DFT results

BeZn₃S₃Se (P3m1, No. 156) by PET-OMat-S (machine-learned potential) (remark: without LO-TO splitting) => highest Γ-point phonon frequency 519 cm-1
tantalum tungsten silicide (TaWSi₄) (C2/m, No. 12), under biaxial strain of +2.4% in the (010) plane, other dimensions fixed by rev-vdW-DF2 => DOS within ~0.2 eV of E_F 0.268 states/eV per atom
PbMn₂SeTe₂ (Imm2, No. 44), using the PbMg₂SeTe₂ cell parameters by DFT (LDA) => maximum site-projected spin moment 4.485 Bohr magnetons
potassium barium silicide (K₂BaSi₄) (Ima2, No. 46) by r2SCAN+D4 => volume 30.2 Å³ per atom
Y₃Si₆N₁₁ (P4bm, No. 100) by GFN1-xTB (tight binding) => computed E_gap 0.54 eV
rhombohedral CsGeCl3 (R3m), on the lattice of CsGeBr3 by PBEsol+D3 => bulk elastic modulus 9 GPa
Al₂SbBi (R3m, No. 160) by DFT-r2SCAN => volume 31.0 Å³ per atom
trigonal Te (P3121), +3% uniaxial strain along [1-100] by PBE+D3(BJ) => volume 32.5 Å³ per atom [measured: unstrained Te (P3121): volume = 33.94 Å³/atom (diffraction)]